## Zr2NiIr2CuAl2 (P-4m2, #115)
r²SCAN results
electron occupation of the 4d subshell per zirconium atom: 3.1
barycentre of the filled part of the Zr 4d band referenced to the Fermi energy: -3.14 eV
electron occupation of the 3d subshell per nickel atom: 8.8
barycentre of the filled part of the Ni 3d band referenced to the Fermi energy: -2.49 eV
electron occupation of the 5d subshell per iridium atom: 8.0
barycentre of the filled part of the Ir 5d band referenced to the Fermi energy: -3.27 eV

## C13H17FO3S (P2_1, #4)
r2SCAN+rVV10 results
mean atomic volume: 8.9 Å3/atom

## Ti2FeCo (P4/mmm)
r²SCAN results
Ti 3d partial density of states at the Fermi level per eV per Ti atom: 0.40
Fe 3d partial density of states at the Fermi level per eV per Fe atom: 0.36
Co 3d partial density of states at the Fermi level per eV per Co atom: 0.18

## Mg3Ag4Al (I4/mmm, #139)
r²SCAN results
average QTAIM atomic volume of Mg: 6.1 Å^3
average QTAIM atomic volume of Ag: 27.0 Å^3
average QTAIM atomic volume of Al: 13.2 Å^3

## La3Ni2Zn (P21/c)
r²SCAN results
E_form: -0.27 eV/atom

## C14H16N2O2S (P-1, #2)
HSE results
calculated Eg: 3.77 eV

## BaPt2Ge (Pnma, #62)
r²SCAN results
interband contribution to ε2 at 0.5 eV: 18
interband contribution to ε2 at 0.75 eV: 34
interband contribution to ε2 at 1 eV: 36
interband contribution to ε2 at 1.25 eV: 24
interband contribution to ε2 at 1.5 eV: 24
interband contribution to ε2 at 2 eV: 22

## Sc4Au3Ga (R-3m, #166)
r²SCAN results
mean interband ε″ (800–2500 nm): 22

## FeIr3 (Cmmm, #65)
r²SCAN results
electron occupation of the 3d subshell per iron atom: 6.5
barycentre of the filled part of the Fe 3d band referenced to the Fermi energy: -3.69 eV
electron occupation of the 5d subshell per iridium atom: 7.9
barycentre of the filled part of the Ir 5d band referenced to the Fermi energy: -3.69 eV

## Fr2TlCoF6 (Immm)
r2SCAN+U results
electron occupation of the 6s subshell per thallium atom: 1.8
occupied Tl 6s band centre relative to the VBM: -2.27 eV
electron occupation of the 6p subshell per thallium atom: 0.5
occupied Tl 6p band centre relative to the VBM: -4.12 eV
electron occupation of the 3d subshell per cobalt atom: 6.6
occupied Co 3d band centre relative to the VBM: -5.01 eV

## C22H28N6O8Zn (P-1, #2)
HSE results
calculated minimum direct energy gap: 3.69 eV
calculated E_gap with SO coupling: 3.69 eV

## CsYSiS4 (P2_1, #4)
r2SCAN+rVV10 results
ΔE(VB1–VB2): 0.01 eV

## MnAu6Ga2 (C2/c)
r²SCAN results
Vzz(Mn): 1.62 ×10²¹ V/m²
EFG asymmetry parameter η at the Mn site: 0.95
magnitude of the Mn quadrupole coupling constant: 12.9 MHz
Mn NQR frequency ν_NQR (highest line): 3.45 MHz
Vzz(Ga): -4.64 ×10²¹ V/m²
EFG asymmetry parameter η at the Ga site: 0.27

## Y2CuZn (P4/mmm)
r²SCAN results
mean atomic volume: 21.7 Å3/atom

## La7As5Te (Cmcm, #63)
r2SCAN+rVV10 results
barycentre of the filled part of the As 4p band referenced to the Fermi energy: -2.49 eV
electron occupation of the 5s subshell per tellurium atom: 1.6
barycentre of the filled part of the Te 5s band referenced to the Fermi energy: -12.24 eV
electron occupation of the 5p subshell per tellurium atom: 4.5
barycentre of the filled part of the Te 5p band referenced to the Fermi energy: -4.00 eV

## NiRh2Se4 (Fd-3m, #227)
r²SCAN results
E_form: -0.48 eV/atom

## LiTlZrCl6 (P-31c, #163)
r2SCAN+rVV10 results
hole effective mass in the ab plane: 0.98 m_e
hole mass parallel to the c-axis: 0.66 m_e

## Ba2Ag2Te3 (C2/m)
r2SCAN+rVV10 results
electron occupation of the 5p subshell per tellurium atom: 5.2
occupied Te 5p band centre relative to the VBM: -2.04 eV

## Pr3Au3Sb4 (I-43d, #220)
r2SCAN+rVV10 results
electron occupation of the 5p subshell per antimony atom: 3.7
occupied Sb 5p band centre relative to the VBM: -2.44 eV

## RhSbSe (P2_13, #198)
r²SCAN results
bulk modulus K: 122 GPa

## La3Nb2N5Se2 (I4/mmm, #139)
r²SCAN results
average QTAIM atomic volume of La: 19.3 Å^3
average QTAIM atomic volume of Nb: 9.9 Å^3
average QTAIM atomic volume of N: 13.5 Å^3
average QTAIM atomic volume of Se: 29.4 Å^3

## Sc5Mg2Fe2 (Cmce)
r²SCAN results
Vzz(Mg): -0.88 ×10²¹ V/m²
EFG asymmetry parameter η at the Mg site: 0.20
magnitude of the Mg quadrupole coupling constant: 4.26 MHz
Mg NQR frequency ν_NQR (highest line): 1.27 MHz
Vzz(Fe): 1.36 ×10²¹ V/m²
EFG asymmetry parameter η at the Fe site: 0.92

## V3Pd (Cmmm)
r²SCAN results
E_form: -0.12 eV/atom

## LaYNiCu (F-43m, #216)
r²SCAN results
color coordinate L*: 74
redness (a*): -5
CIELAB b*: 7
CIE 1976 a,b chroma: 9

## Sr4Pd3Ge (Pmm2, #25)
r²SCAN results
real part of the dielectric function at 633 nm: 1.7
imaginary part of the dielectric constant at a wavelength of 633 nm: 12

## TiZn (Pmma, #51)
r²SCAN results
Ti 3d partial density of states at the Fermi level per eV per Ti atom: 0.89
Zn 3d partial density of states at the Fermi level per eV per Zn atom: 0.017

## MgScInI6 (P312, #149)
r2SCAN+rVV10 results
electron occupation of the 3d subshell per scandium atom: 1.6
electron occupation of the 5s subshell per indium atom: 1.9
occupied In 5s band centre relative to the VBM: -2.87 eV
electron occupation of the 5p subshell per indium atom: 1.0
electron occupation of the 5p subshell per iodine atom: 5.4
occupied I 5p band centre relative to the VBM: -2.42 eV

## KLiFe2P2 (P4mm, #99)
r²SCAN results
density of states at the Fermi level: 0.097 per eV per atom

## AgGaP2Se6 (P-31c, #163)
r2SCAN+rVV10 results
mean atomic volume: 23.6 Å3/atom
measured: volume = 23.44 Å³/atom (diffraction)

## In3Se (Imma, #74)
r2SCAN+rVV10 results
interband contribution to ε2 at 3 eV: 17
interband contribution to ε2 at 5 eV: 4.6

## C34H24N6O10Zn2 (P-1, #2)
r2SCAN with spin–orbit coupling results
energy separation of the spin-split valence bands: 0.00 meV
valence-band spin-splitting coefficient α: 0.00 eV Å
energy separation of the spin-split conduction bands: 0.00 meV
CB spin-splitting coefficient α: 0.00 eV Å

## NiPt4Au (P4/mmm)
r²SCAN results
density of states at the Fermi level with spin-orbit coupling: 0.74 per eV per atom